Simulation summary

| Formula | Space group | Case | measured | Functional | Remark | Result |
|---|---|---|---|---|---|---|
| AsGe5P5Si | Cm, #8 | 2D form, 1 monolayer | - | r²SCAN+D3(BJ) | - | cleavage energy E_cl 0.33 J m-2 |
| FeNi2Pt(110) slab | Pmmm, #47 | 6.2 Å slab | - | vdW-DF-cx | - | workfunction 5.08 eV |
| AsMgNa(001) slab | P4/nmm, #129 | 14.4 Å slab | - | HSE03 | - | computed energy gap 1.48 eV |
| rock-salt CNb(001) slab | Fm-3m, #225 | 17.9 Å slab | CNb (Fm-3m): work function = 3.8 eV | RPBE | - | workfunction 3.54 eV |
| Ge2Si4W3 | C2/m, #12 | - | - | PET-MAD-S 1.6 (machine-learned potential) | - | modulus of rigidity (Hill average) 158.3 GPa; VRH-averaged elastic modulus E 371.5 GPa; polycrystalline Poisson's ratio ν (Hill average) 0.174; polycrystalline longitudinal elastic wave velocity v_l 6.111 km/s; aggregate shear-wave velocity V_S 3.841 km/s; Debye temperature from elastic constants 523.4 K |
| B2 MgSc | Pm-3m | (110) surface, 15.1 Å film | - | r²SCAN | - | surface energy 1.18 J m-2 |
| TiW(100) slab | Cmmm, #65 | 9.4 Å slab | - | LDA | - | surface energy 3.05 J m-2 |
| BCo2(101) slab | I4/mcm, #140 | 6.4 Å slab | - | PBEsol | - | workfunction 4.82 eV |
| MgCuAl2 | Cmcm | (001) surface, 14.1 Å film | - | PBE | - | workfunction 4.28 eV |
| AgBi4CoHf12 | P-62m, #189 | - | - | WC | doubtful: it includes the strain energy of another functional's geometry | formation energy from the elements -0.23 eV per atom |
| As3W2 | C2/m, #12 | - | - | PBE | - | mean density of states in a window of roughly ±0.4 eV centred on E_F 0.406 states/eV per atom |
| karrooite (MgO5Ti2) | Cmcm, #63 | - | volume = 11.37 Å³/atom (diffraction) | PET-OMat-S+D3(BJ) (machine-learned potential) | - | atomic volume 11.5 A^3/atom |
| Br5Mg4P(10-10) slab | P-62m, #189 | 20.4 Å slab | - | r²SCAN | - | surface energy 0.13 J m-2 |
| CdNSbSi(11-20) slab | P3m1, #156 | 5.9 Å slab | - | HSE06 | - | E_vac − E_CBM 3.88 eV |
| CsCl-type ClK(110) slab | - | 13.2 Å slab | ClK (Fm-3m): ionisation energy = 8.72 eV (photoelectric threshold) | PBE0@PBE | - | IP 6.96 eV |
| NiSi2P3 | Imm2 | - | - | PET-OMat-S (machine-learned potential) | - | formation energy from the elements -0.28 eV per atom |